DFT results

When Ca3Fe2N4 (Imm2) is calculated with DFT (r2SCAN), the magnetic moment per atom is 0.00 Bohr magnetons per atom. When Ba6Pt2PI3 (C2/m) is calculated with r2SCAN+rVV10, the μ_0M_s is 0.020 T and the degree of spin polarisation at the Fermi energy is 5 %. We ran r2SCAN+rVV10 on BaSn2Te3 (Pmc2_1) and found that its occupied Te 5s band center relative to the valence band maximum is -10.92 eV, its Te 5p orbital occupancy per atom is 4.6 and its occupied Te 5p band center relative to the valence band maximum is -2.29 eV. When NiIn2S4 (Imma) is calculated with DFT (r2SCAN), the magnetic moment per atom is 0.00 Bohr magnetons per atom. When Ca3LaSe4 (Cmmm) is calculated with r2SCAN+rVV10, the average volume per atom is 26.3 A^3/atom. We ran DFT (r2SCAN) on La2Rh5Cu2In (P4/mbm) and found that its absolute value of eQV_zz/h at the copper nucleus is 36.8 MHz, its highest Cu NQR frequency is 19.3 MHz, its In-site V_zz is -6.49 ×10²¹ V/m², its In-site field-gradient asymmetry parameter is 0.00, its absolute value of eQV_zz/h at the indium nucleus is 121 MHz and its highest In NQR frequency is 20.2 MHz. When Sr3PdP4 (Immm) is calculated with DFT (r2SCAN), the formation energy is -1.07 eV/atom. When HfTaMo (I4mm) is calculated with DFT (r2SCAN), the reflectivity (450 nm) is 52 %, the reflectivity (550 nm) is 53 %, the reflectivity (633 nm) is 53 % and the reflectivity (650 nm) is 51 %. When Y3PtZn3 (Imm2) is calculated with DFT (r2SCAN), the magnetic moment per atom is 0.06 Bohr magnetons per atom. We ran r2SCAN+U on double perovskite Ca2MnWO6 and found that its G is 69.6 GPa, its Young's modulus E is 180 GPa, its Poisson's ratio ν is 0.29, its crystal density is 5.72 g/cm³, its hydrostatic bulk modulus is 145 GPa and its universal anisotropy index A^U is 0.12. When potassium Kurrol's salt (KPO3) is calculated with DFT (r2SCAN), the hole effective mass along b is 15 m₀ and the effective hole mass parallel to a is 39 m₀. We ran DFT (r2SCAN) on CuZr4Se8 (F-43m) and found that its mean net atomic charge of Cu from Bader analysis is 0.49 e, its mean net atomic charge of Zr from Bader analysis is 1.99 e and its mean net atomic charge of Se from Bader analysis is -1.06 e. When LiMnCl3 (R-3) is calculated with r2SCAN+U, the ΔE to next VB (same spin) is 0.00 eV. We ran r2SCAN+U on KCrF3 (C2/m) and found that its single-crystal elastic constant C11 is 114 GPa, its single-crystal elastic constant C12 is 45.5 GPa, its single-crystal elastic constant C13 is 31.3 GPa, its single-crystal elastic constant C22 is 89.7 GPa, its single-crystal elastic constant C23 is 33.9 GPa and its single-crystal elastic constant C33 is 81.3 GPa. When HfZn2 (P-62m) is calculated with DFT (r2SCAN), the average volume per atom is 16.3 A^3/atom. Experiment gives HfZn2 (Fd-3m) a volume of 16.34 Å³/atom (diffraction). When K3MnSc2S6 (C2/m) is calculated with DFT (r2SCAN), the minimum Mn–S interatomic distance is 2.44 Å, the minimum Sc–S interatomic distance is 2.55 Å and the minimum K–S interatomic distance is 3.08 Å. We ran r2SCAN shifted to the HSE06 gap + SOC on PbBi4S7 (Cm) and found that its calculated offset of the absorption onset above the band gap is 0.21 eV, its photon energy hν at the 10 per micron onset of direct absorption is 1.68 eV, its absorption coefficient at 589 nm from direct transitions is 30 per μm and its maximum theoretical PV efficiency for a 0.5-micrometer-thick absorber (direct absorption only) is 22.9 %. When LuNiP (P6_3/mmc) is calculated with DFT (r2SCAN), the 5d-projected local density of states at the Fermi level per eV per lutetium atom is 0.51, the 4f-projected local density of states at the Fermi level per eV per lutetium atom is 0.002, the 3d-projected local density of states at the Fermi level per eV per nickel atom is 0.34 and the 3p-projected local density of states at the Fermi level per eV per phosphorus atom is 0.16. When YCuC (C2/m) is calculated with DFT (r2SCAN), the unscreened plasma energy of the conduction electrons is 3.82 eV, the minimum unscreened plasma energy over polarizations is 3.23 eV, the ħω of the lowest plasmon is 13.89 eV, the plasmonic figure of merit −ε′/ε″ at 633 nm is 0.06, the total solar absorptance of an opaque surface is 47 % and the T_lum (film thickness 10 nm) is 35 %. We ran DFT (r2SCAN) on MgAg7Zn2Sb2 (Cmmm) and found that its imaginary dielectric function ε_2 (interband only) at 0.5 eV is 68, its imaginary dielectric function ε_2 (interband only) at 0.75 eV is 65, its imaginary dielectric function ε_2 (interband only) at 1 eV is 48, its imaginary dielectric function ε_2 (interband only) at 1.25 eV is 34, its imaginary dielectric function ε_2 (interband only) at 1.5 eV is 27 and its imaginary dielectric function ε_2 (interband only) at 2 eV is 22. We ran DFT (r2SCAN) on MoNiPt6 (C2/m) and found that its ω_p is 3.50 eV, its √⟨v_F²⟩ is 2.90 ×10⁵ m/s, its ρ_0 × λ is 13.1 ×10⁻¹⁶ Ω m², its ω_p,min is 3.22 eV, its maximum plasma energy ħω_p is 3.78 eV and its ρλ product along the best axis is 12.1 ×10⁻¹⁶ Ω m². We ran DFT (r2SCAN) on CsK(ClO4)2 (R-3m) and found that its mean net atomic charge of Cs from Bader analysis is 0.94 e, its mean net atomic charge of K from Bader analysis is 0.91 e, its mean net atomic charge of Cl from Bader analysis is 3.32 e and its mean net atomic charge of O from Bader analysis is -1.06 e. We ran r2SCAN+rVV10 on Rb2Ag2SrCl6 (C2/m) and found that its VB1–VB2 splitting is 0.08 eV. We ran DFT (r2SCAN) on YSc2Cu4Ge2Si2 (Immm) and found that its CIELAB lightness L* is 76, its a* value is 0.00, its CIELAB b* (+ yellow, − blue) is 1 and its C*_ab is 1. When C11H20N2O4 (P-1) is calculated with r2SCAN+rVV10, the C 2p orbital occupancy per atom is 2.7, the occupied C 2p band center relative to the valence band maximum is -5.84 eV, the H 1s orbital occupancy per atom is 0.7, the occupied H 1s band center relative to the valence band maximum is -5.57 eV, the O 2p orbital occupancy per atom is 4.4 and the occupied O 2p band center relative to the valence band maximum is -4.48 eV. We ran r2SCAN+rVV10 on Ag2ZnP2S6 (C2/c) and found that its Zn-site V_zz is -3.76 ×10²¹ V/m², its Zn-site field-gradient asymmetry parameter is 0.46, its absolute value of eQV_zz/h at the zinc nucleus is 11.1 MHz and its highest Zn NQR frequency is 3.20 MHz. When Ca3Pt8Ga (R3m) is calculated with DFT (r2SCAN), the ω_p is 3.75 eV, the √⟨v_F²⟩ is 4.86 ×10⁵ m/s, the ρ_0 × λ is 18.2 ×10⁻¹⁶ Ω m², the ω_p,min is 3.57 eV, the maximum plasma energy ħω_p is 3.84 eV and the ρλ product along the best axis is 17.3 ×10⁻¹⁶ Ω m². We ran DFT (r2SCAN) on Ca2LaAg9 (R-3m) and found that its unscreened plasma energy of the conduction electrons is 3.79 eV, its minimum unscreened plasma energy over polarizations is 3.60 eV, its ħω of the lowest plasmon is 3.34 eV, its extent of the optically clear region above the plasmon energy is 0.00 eV, its plasmonic figure of merit −ε′/ε″ at 633 nm is 1.5 and its total solar absorptance of an opaque surface is 25 %. When AgRhTe4 (P2/m) is calculated with r2SCAN+rVV10, the single-crystal elastic constant C46 is 3.7 GPa. When KLaSiS4 (P2_1/m) is calculated with r2SCAN+rVV10 shifted to the HSE06 gap, the refractive index at 589 nm nearly normal to the ab plane is 2.22, the RI at 589 nm (along b) is 2.26 and the refractive index at 589 nm in a direction 7° from the a axis is 2.30. We ran DFT (r2SCAN) on La2IrSi3 (Fmmm) and found that its Si 3p orbital occupancy per atom is 2.9 and its band center ε_3p − E_F of occupied Si states is -3.18 eV. We ran r2SCAN+U+rVV10 shifted to the HSE06 gap on Tl2MoSCl5 (I4mm) and found that its calculated offset of the absorption onset above the band gap is 0.38 eV, its photon energy hν at the 10 per micron onset of direct absorption is 2.54 eV, its absorption coefficient at 589 nm from direct transitions is 0.00 per μm and its maximum theoretical PV efficiency for a 0.5-micrometer-thick absorber (direct absorption only) is 15.0 %.